When KNO3 (Pnma) is measured, the static permittivity is 5 (293 K). According to revPBE+D3, α-KNO3 (space group Pnma) has a static dielectric constant of 4.6.
When LiInS2 (Pna21) is measured, the band gap is 3.72 eV (orthorhombic wurtzite-type (beta-NaFeO2 type), single crystal, 80 K, optical absorption edge). At the G0W0 from r2SCAN, plus r2SCAN's shift by spin-orbit coupling level, β-NaFeO2-type LiInS₂ (r2SCAN-optimized structure) shows a theoretical least direct gap of 3.88 eV.
According to AM05, HoIr₂ (space group Fd3̄m) has a formation energy of -0.78 eV per atom.
Measurements on BP (F-43m) find a smallest direct gap of 4.25 eV (film, photo- and electroreflectance). At the PBE0 level, zinc blende BP shows a theoretical least direct gap of 5.02 eV.